CdHg4Zn3Se8 (#160); PET-OMat-S (machine-learned potential) (remark: without LO-TO splitting); highest zone-center phonon frequency 208 cm-1
NaS (#2); DFT (PBEsol) (remark: without LO-TO splitting); highest zone-center phonon frequency 446 cm-1; vs experiment: NaS (P63/mmc): highest zone-centre phonon = 450 cm⁻¹ (powder, Raman)
Sr2La2O2Te3 (#12); hybrid DFT (HSE06) (remark: without LO-TO splitting); highest zone-center phonon frequency 537 cm-1
CaYIr2 (#123); DFT (r2SCAN) (remark: without LO-TO splitting); highest zone-center phonon frequency 259 cm-1
Rh2CoAl3 (#123); DFT (PBEsol) (remark: without LO-TO splitting); highest zone-center phonon frequency 407 cm-1
Sc2InAl2N5 (R-3m), -2.4% biaxial strain in the (0001) plane; DFT (PBEsol) (remark: without LO-TO splitting); highest zone-center phonon frequency 743 cm-1
cubic ZrAl3, under 6 GPa; HISS (remark: without LO-TO splitting); highest zone-center phonon frequency 366 cm-1
chalcopyrite CdSnAs2, biaxially strained by -0.5% in the (100) plane; PET-OMat-S (machine-learned potential) (remark: without LO-TO splitting); highest zone-center phonon frequency 212 cm-1
Rb2CdSnBr6 (R3); PET-MAD-S 1.6 (machine-learned potential) (remark: without LO-TO splitting); highest zone-center phonon frequency 165 cm-1
Cr3Ge (Pm-3n), -4.5% biaxial strain in the (111) plane, other dimensions held; DFT (PBEsol) (remark: without LO-TO splitting); highest zone-center phonon frequency 395 cm-1
NbW3Ru2C3 (#156); DFT (PBEsol) (remark: without LO-TO splitting); highest zone-center phonon frequency 648 cm-1
YAu2Si2 (#139); DFT (r2SCAN) (remark: without LO-TO splitting); highest zone-center phonon frequency 485 cm-1
Nb3Te2 (#139), biaxially strained by +2% in the (001) plane; rVV10 (remark: without LO-TO splitting); highest zone-center phonon frequency 252 cm-1
Pd7Te (#225); DFT (PBEsol) (remark: without LO-TO splitting); highest zone-center phonon frequency 221 cm-1
Nb2PdSi2 (#71), uniaxial [100] strain of -0.75%; hybrid DFT (HSE06) (remark: without LO-TO splitting); highest zone-center phonon frequency 499 cm-1
rhombohedral KNbO3 (#160), uniaxial [1-100] strain of +1.5%; DFT (r2SCAN) (remark: without LO-TO splitting); highest zone-center phonon frequency 610 cm-1; vs experiment: unstrained KNbO3 (R3m): highest zone-centre phonon = 600 cm⁻¹ (A1(TO) frequency)
TiZrCrMo3 (#160); PET-OMat-S (machine-learned potential) (remark: without LO-TO splitting); highest zone-center phonon frequency 344 cm-1
ZrS2 (#186), biaxially strained by -4.5% in the (0001) plane; HSE06+D3 (remark: without LO-TO splitting); highest zone-center phonon frequency 397 cm-1; vs experiment: unstrained ZrS2 (P-3m1): highest zone-centre phonon = 335 cm⁻¹ (Raman at room temperature)
Pd3Au (I4/mmm); PET-OMat-S (machine-learned potential) (remark: without LO-TO splitting); highest zone-center phonon frequency 193 cm-1
cubic perovskite RbMgCl3; r2SCAN+D4 (remark: without LO-TO splitting); highest zone-center phonon frequency 276 cm-1
BeZnGe2As4 (#82), applied [100]–[001] shear of +4.5%; DFT (PBEsol) (remark: without LO-TO splitting); highest zone-center phonon frequency 525 cm-1
Th4N4BrCl3 (#107); DFT (PBEsol) (remark: without LO-TO splitting); highest zone-center phonon frequency 659 cm-1
MgHgGe2As4 (I-4), -2.4% uniaxial strain along [001]; PET-OMAD-S (machine-learned potential) (remark: without LO-TO splitting); highest zone-center phonon frequency 291 cm-1
Li2NaNbSe4 (#121); SevenNet-0 (machine-learned potential) (remark: doubtful: the cells may differ in a second way, such as a distortion that only some of them made, so their differences needn't come from the stated change; without LO-TO splitting); highest zone-center phonon frequency 308 cm-1